DFT results

We ran hybrid DFT (HSE06) on Ag2 S6 Sc2 Sn1(010) in C2/m (thickness t = 16.7 Å) and found that its calculated band gap is 1.58 eV.
When a slab cut parallel to the (001) plane of Ag1 Cu8 Pt3 (around 13 Å thick, {111} surface in the parent cubic setting, substitutional Co on the outermost Cu sites) is calculated with HISS, the calculated band gap is 0.00 eV.
When Ca1 Sr5(010) in Pmmn (thickness t = 18.7 Å) is calculated with DFT (r2SCAN), the calculated band gap is 0.00 eV.
We ran hybrid DFT (HSE06) on a slab cut parallel to the (010) plane of Cu1 O4 Ru1 (~9 Å slab cut parallel to the {100} planes of the tetragonal parent structure) and found that its calculated band gap is 0.00 eV.
When Fe1 Zr3 in Cmcm is calculated with hybrid DFT (HSE06), the calculated band gap is 0.00 eV.
We ran hybrid DFT (HSE06) on O1 Pd1 Sc3(100) in I4/mcm (thickness t = 12.1 Å) and found that its calculated band gap is 0.00 eV.
We ran DFT (r2SCAN) on Al1 Ga5 Mg6(001) in Immm (thickness t = 6.4 Å) and found that its calculated band gap is 0.00 eV.
We ran hybrid DFT (HSE06) on La3 P1 Se2(010) in C2/m (thickness t = 6.4 Å) and found that its calculated band gap is 0.00 eV.
When Al4 Ca1(100) in I4/mmm (thickness t = 4.3 Å) is calculated with DFT (PBEsol), the calculated band gap is 0.00 eV.
When Al1 Cu1 S1 Te1 in Cc is calculated with RS-DDH, the calculated band gap is 2.33 eV.
When Al1 Ga1 Sn2 Te2 in P2/m is calculated with rVV10, the calculated band gap is 0.00 eV.
When Al2 B6 Ga1 Mn6 in C2/m is calculated with DFT (PBEsol), the calculated band gap is 0.00 eV.
We ran HSEsol on a freestanding sheet of HfS2 (hafnium(IV) sulfide) in R-3m (1 monolayer) and found that its calculated band gap is 2.01 eV. Experiment gives bulk HfS2 (1T layered, P-3m1) a band gap of 2.0 eV.
We ran DFT-LDA on Ba1 Bi1 O6 Rh1(11-20) in P312 (thickness t = 10.8 Å) (remark: doubtful: the gap is so narrow that the bands may be crossed or inverted) and found that its calculated band gap is 0.06 eV.
We ran vdW-DF3-opt1 on the (100) surface of Y2RhSn in P21/m (11.6 Å film) and found that its calculated band gap is 0.00 eV.
We ran hybrid DFT (HSE06) on Ti2AgAl3 in P3m1 and found that its calculated band gap is 0.00 eV.
We ran hybrid DFT (HSE06) on Co1 Hf1 Si1(001) in Pnma (thickness t = 14.0 Å) and found that its calculated band gap is 0.00 eV.
We ran DD-PBE0 on Br4 Cl2 Rb5 Tl1 in Cm and found that its calculated band gap is 6.61 eV.
We ran hybrid DFT (HSE06) on Cr1 Ir5(10-10) in P-62m (thickness t = 12.2 Å) and found that its calculated band gap is 0.00 eV.
When a slab cut parallel to the (001) plane of Au1 Si1 Y1 (approximately 12 Å thick, indexed in the ordered unit cell, with Nd on the outermost Y sites) is calculated with DFT (PBEsol), the calculated band gap is 0.00 eV.
We ran DFT (PBEsol) on As2 Cs1 K1 Zn2(11-20) in P-3m1 (thickness t = 4.2 Å) and found that its calculated band gap is 1.32 eV.
We ran hybrid DFT (HSE06) on WMoGe2 in P-6m2 and found that its calculated band gap is 0.00 eV.
When Mo10 Ta1(110) in C2/m (thickness t = 12.4 Å) is calculated with hybrid DFT (HSE06), the calculated band gap is 0.00 eV.
We ran hybrid DFT (HSE06) on a slab cut parallel to the (10-10) plane of Ca2 Cu3 (around 11 angstroms thick, outermost calcium swapped out for strontium) and found that its calculated band gap is 0.00 eV.
When Hf2SnS5Se in Cm is calculated with HISS, the calculated band gap is 1.71 eV.
When the (11-20) surface of BaHfAs2 in P63/mmc (6.0 Å film) is calculated with hybrid DFT (HSE06), the calculated band gap is 0.00 eV.
We ran hybrid DFT (HSE06) on Au1 Ba1 Pd2(11-20) in R-3m (thickness t = 6.9 Å) and found that its calculated band gap is 0.00 eV.
When the (010) surface of MgPd6Ag5 in Cmmm (18.0 Å film) is calculated with DFT (r2SCAN), the calculated band gap is 0.00 eV.
When F6 Ra1 W1(11-20) in R-3m (thickness t = 7.6 Å) is calculated with N12, the calculated band gap is 0.00 eV.
When C6 Ta1 V5(010) in C2/m (thickness t = 13.3 Å) is calculated with HSEsol, the calculated band gap is 0.00 eV.
We ran DFT (r2SCAN) on VW3Pd2 in P4mm and found that its calculated band gap is 0.00 eV.
We ran DFT (PBEsol) on Mn1 Pd1 Te4(010) in C2/m (thickness t = 4.0 Å) and found that its calculated band gap is 0.00 eV.